r2SCAN gives FeCdIn5 in Ama2 an average volume per atom of 23.0 Å3/atom.
PBEsol gives trigonal Al2As3Ga2P in P3m1 (ε_[0001] = +1%, uniaxial) a m_h* (harmonic average over directions) of 0.184 mₑ, a strain-induced change in total energy of 0.981 meV/atom and a σ_uniaxial (tensile > 0) of 1.419 GPa.
PBEsol predicts that monoclinic Cl2H4MnO2 in C2/m (ε_[001] = +3%, uniaxial) (remark: not the ground state) has a magnetic moment per atom of 0.56 μ_B/atom.
vdW-DF2 predicts that rhombohedral CrF6Sr in R-3m has a near-Fermi-level density of states (DOS, window half-width ≈ 0.2 eV) of 0.722 states/eV per atom, a near-E_F spin polarization of 100 % and a max. atomic spin moment m_s of 1.919 μ_B.
rev-vdW-DF2 predicts that rhombohedral Se2Ti in R3m (under 0.5 GPa pressure) has a near-Fermi-level density of states (DOS, window half-width ≈ 0.2 eV) of 0.635 states/eV per atom and a mean Fermi velocity ⟨v_F⟩ of 1.785 10⁵ m/s.
SevenNet-0 (machine-learned potential) predicts that trigonal SSc6Sn2 in P-3m1 has an average volume per atom of 22.1 Å3/atom.
MACE-MPA-0 (machine-learned potential) predicts that trigonal Hf2N6NbSi3 in P3m1 (remark: without LO-TO splitting) has an ω_max(Γ) of 662 cm-1.
PBEsol predicts that tetragonal CuPTe3 in P4_2/mnm has a near-Fermi-level density of states (DOS, window half-width ≈ 0.4 eV) of 0.494 states/eV per atom.
WC predicts that orthorhombic Co3Fe3Pt2 in Pmm2 (remark: doubtful: it includes the strain energy of another functional's geometry) has an E_form of -0.05 eV/atom.
r²SCAN+D4 predicts that orthorhombic Al4CO4 in Cmc2_1 (ε_[001] = +1.5%, uniaxial) (remark: doubtful) has a m_h* (harmonic average over directions) of 5.284 mₑ.
PBEsol predicts that zinc-blende AlAs in F-43m has an average volume per atom of 22.8 Å3/atom. When it is measured, the volume is 22.67 Å³/atom (diffraction).
EV93 predicts that rhombohedral AgAu2Cu2Pd3 in R3m (fixed Ni3AgCu2Au2 cell) has a near-Fermi-level density of states (DOS, window half-width ≈ 0.2 eV) of 0.330 states/eV per atom.
PBEsol predicts that hexagonal Ag3Rh2Sc3 in P-62m (fixed Sc3Co2Ag3 cell) has an incompressibility of 149 GPa.
PET-OMat-S (machine-learned potential) predicts that trigonal Ir2Mo3Nb4 in P-3m1 has a C44 of 81.07 GPa, a ν_VRH of 0.346, a v_L (polycrystal) of 5.363 km/s, an aggregate shear-wave velocity V_S of 2.604 km/s and a Debye temperature derived from elastic moduli of 341.7 K.
PBEsol gives Ag3AlGa2S6 in P31c (+2.4% uniaxial strain along [11-20]) a strain-induced change in total energy of 2.253 meV/atom and a σ_uniaxial (tensile > 0) of 1.519 GPa.
r2SCAN predicts that TiPt2Al4 in R-3m (-0.75% biaxial strain in the (11-20) plane) has a magnetic moment per atom of 0.13 μ_B/atom.
LDA gives tetragonal Al5RhZr in P4/mmm a near-Fermi-level density of states (DOS, window half-width ≈ 0.2 eV) of 0.321 states/eV per atom.
r2SCAN gives tetragonal ordered CuGa0.2Al0.8 in P4/mmm (remark: doubtful) a near-Fermi-level density of states (DOS, window half-width ≈ 0.2 eV) of 0.222 states/eV per atom.
PBEsol gives Rb2SbSeCl5 in I4mm (+1.12% shear strain between [110] and [001]) a strain-induced change in total energy of 0.088 meV/atom and a tangential stress of 0.087 GPa.
HSE06+D3(BJ) predicts that trigonal F2O6P2Sn in P-3 has a calculated bandgap of 6.63 eV.
PBEsol predicts that hexagonal AsCaGaO in P6_3mc has a Debye temperature derived from elastic moduli of 363.0 K.
PBEsol predicts that orthorhombic N2TeZr2 in Immm (+1% (001) biaxial strain) (remark: doubtful: the gap is so narrow that the bands may be inverted) has a CBM effective mass of 0.28 mₑ.
HSE06 predicts that orthorhombic Bi2S3 in Pccn has a calculated bandgap of 2.36 eV. Experimentally, Bi2S3 (orthorhombic, Pnma) has a band gap of 1.3 eV.
TASK predicts that monoclinic Ga3SbSe4Te2 in Cm (ε_[100] = +1.6%, uniaxial) has a calculated bandgap of 1.41 eV.